DFT results

[SevenNet-0 (machine-learned potential)] Sr3Bi4 intermetallic (Fdd2, no. 43) (remark: without LO-TO splitting): highest zone-center phonon frequency = 88 cm-1
[PBE] manganese nickel oxide (MnNiO2) (P2/m, no. 10): lattice constant a = 3.025 Å, lattice constant b = 3.089 Å, lattice constant c = 4.296 Å, density = 6.025 g/cm³, mean distance to the nearest neighbour = 2.148 Å, β of the conventional cell = 90.55 °
[rev-vdW-DF2] HfTaC2 (P2/m), P4/mmm order: density of states within about 0.4 eV of the Fermi level = 0.265 states/eV per atom
[r2SCAN+rVV10] Si2C3 (R3m, no. 160), at p = 6 GPa: volume = 9.2 Å³/atom
[r2SCAN] Pb3Sn2MgS6 (P4mm), at 0.5 GPa: lattice constant a = 4.117 Å, lattice constant c = 17.48 Å, density = 6.028 g/cm³, mean distance to the nearest neighbour = 2.714 Å, mean distance from the Mg site to its 2 nearest neighbours = 2.532 Å
[r2SCAN+rVV10] MoReS2Se2 (P3m1, no. 156): density of states within about 0.2 eV of the Fermi level = 0.473 states/eV per atom
[PBE+U] gold chromium fluoride (Au2CrF6) (P4_2/mnm, no. 136): lattice constant a = 5.076 Å, lattice constant c = 10.69 Å
[MACE-MPA-0 (machine-learned potential)] magnesium copper oxide (Mg2Cu3O5) (Imm2, no. 44): bulk modulus = 117 GPa
[r2SCAN] GeSc2Te4 (I-4m2, no. 119): computed smallest direct gap = 0.512 eV
[revTPSS] InGaPBi (Pmm2, no. 25), keeping the InAlPBi lattice: computed band gap = 0.00 eV
[EAM (force field)] Ti2MoFe intermetallic (P2/m, no. 10) (remark: doubtful: it relaxed to a cell whose proportions differ from the given one's by over 8%): volume = 15.4 Å³/atom
[PBEsol] gallium scandium oxide (Ga3ScO6) (R3, no. 146): formation energy = -2.35 eV/atom
[r2SCAN] Pb2HfSnO6 (C2/m): mean distance from the Pb site to its 5 nearest neighbours = 2.627 Å
[HSE06@PBE] lutetium gallium aluminum sulfide (LuGa2AlS6) (R3, no. 146), under biaxial strain of +4.5% in the (0001) plane: computed smallest direct gap = 1.599 eV
[PBE] ScSbSeTe2, 2D sheet, +2.4% in-plane biaxial strain (remark: doubtful): ionization energy = 5.90 eV
[LAK] thallium iodide, 2D sheet: electron affinity = 2.17 eV
[MS2] ordered Sn0.5Ge0.5 (R-3m, no. 166), under biaxial strain of -1.5% in the (11-20) plane: density of states within about 0.2 eV of the Fermi level = 0.152 states/eV per atom, mean Fermi velocity = 4.626 10⁵ m/s
[PBEsol] ScNb2AsS4 (P-3m1, no. 164) (remark: doubtful: it includes the strain energy of another functional's geometry): formation energy = -0.92 eV/atom
[LDA] ordered Hf0.5Ti0.5WO4 (Cmm2, no. 35), under biaxial strain of +1.5% in the (001) plane: density of states within about 0.4 eV of the Fermi level = 0.423 states/eV per atom
[r2SCAN+rVV10] 3R-molybdenum ditelluride (remark: without LO-TO splitting): highest zone-center phonon frequency = 289 cm-1; vs expt.: MoTe2 (P63/mmc): highest zone-centre phonon 290 cm⁻¹ (micro-Raman)
[PBEsol] SrCaTi2O6 (I-42m), +4.5% shear strain between [100] and [001]: computed band gap = 2.31 eV
[MACE-MPA-0 (machine-learned potential)] tantalum vanadium niobium oxide (Ta2VNbO10) (Amm2, no. 38), at p = 20 GPa: volume = 13.8 Å³/atom
[PET-MAD-S 1.6 (machine-learned potential)] silver indium telluride (R3m, no. 160): formation energy = -0.32 eV/atom; vs expt.: AgInTe2 (I-42d): formation enthalpy -115 kJ/mol (at 298 K, by electromotive force measurements)
[PBE] fcc aluminum: elastic constant C44 = 35.05 GPa, Poisson's ratio (Hill average) = 0.327, longitudinal speed of sound in a polycrystal = 6.657 km/s, transverse speed of sound in a polycrystal = 3.372 km/s, elastic Debye temperature = 442.9 K; vs expt.: C44 28.5 GPa (cubic, single crystal, 298 K), Poisson's ratio 0.35 (293 K), longitudinal speed of sound 6.42 km/s (298 K), transverse speed of sound 3.111 km/s (298 K, quasi-isotropic), Debye temperature 394 K (fcc, mean value)